Formula, Symmetry, System, experiment, Functional, Remark, Result
chalcopyrite CdSnSb2, -, biaxially strained by +2.4% in the (100) plane, -, r²SCAN, -, unit cell dimension c 13.29 Å; density 5.524 g/cm^3; nearest-neighbor distance averaged over all atoms 2.848 Å; shortest Cd nearest-neighbour distance 2.846 Å; first-shell Cd bond distance (max.) 2.848 Å; εzz (z normal to the (100) plane) -2.757 %
calcium tin selenide (Ca2SnSe3), P-3m1, -, -, MACE-MPA-0 (machine-learned potential), -, V/N 27 Å3/atom
nickel(II) oxide (NiO), R-3m, -, "ordered moment = 2 μB (rhombohedral, for Ni, neutron diffraction)", HSE, -, maximum site-projected spin moment 1.700 μ_B
ordered Mg0.5Zn0.5O, I-42d, -, "Mg0.5Zn0.5O (alloy, P63mc): band gap = 4.5 eV (film)", HSE, -, theoretical electronic band gap 3.7 eV
barium niobium oxide (Ba2Nb2O7), C2/m, -, -, mBEEF, -, V/N 21 Å3/atom
Rh2AgCu3, P4/mmm, -, -, SevenNet-l3i5 (machine-learned potential), doubtful: it relaxed to a cell whose proportions differ from the given one's by over 8%, arithmetic mean of the Voigt and Reuss shear moduli 43.59 GPa; aggregate Young's modulus Y (VRH) 120.0 GPa; elastic stiffness constant C11 199.3 GPa; elastic stiffness constant C12 132.1 GPa; elastic stiffness constant C13 154.5 GPa; elastic stiffness constant C33 175.3 GPa
Al-Y-Pd compound AlYPd2, P4/mmm, lattice fixed to that of MgYPd2, -, GGA-PBEsol, -, ρλ figure of merit for basal-plane transport 10.09 10⁻¹⁶ Ω m²; (ρλ)_c 10.03 10⁻¹⁶ Ω m²
tantalum gallium carbide (Ta2GaC), R-3m, -, -, PET-MAD-S 1.6 (machine-learned potential), -, ΔEf -0.5 eV atom⁻¹
RbO2Cl, Cmcm, +5.4% shear strain between [001] and [100], -, LDA, -, strain energy Es 1.314 meV per atom; shear stress τ 0.433 GPa
Zr-Ir-Cd compound Zr2Ir3Cd2, R-3m, +2.4% strain applied along the [1-100] axis, -, PET-OMat-S (machine-learned potential), -, V/N 19 Å3/atom
HfWS2Te2, P-6m2, -, -, HSE, doubtful: it includes the strain energy of another functional's geometry, ΔEf -0.8 eV atom⁻¹
CdGa2O4, P-42m, -, "CdGa2O4 (Fd-3m): band gap = 3.5 eV (powder, diffuse reflectance)", HSE, -, theoretical electronic band gap 3.1 eV
WVGe2Si2, Amm2, -, -, LDA, -, "near-Fermi-level density of states (DOS, window half-width ≈ 0.2 eV) 0.352 states/eV per atom"
La4AsPI4, C2/m, on the lattice of La4AsPBr4, -, r²SCAN+D3(BJ), without LO-TO splitting, top zone-centre optical mode 281 cm-1
ordered Cs1.5Rb0.5S, P-4m2, at 0.5 gigapascals, -, r²SCAN, -, V/N 43 Å3/atom
BiNO2F6, Cmmm, at 1.5 gigapascals, -, SevenNet-l3i5+D3(BJ) (machine-learned potential), -, V/N 14 Å3/atom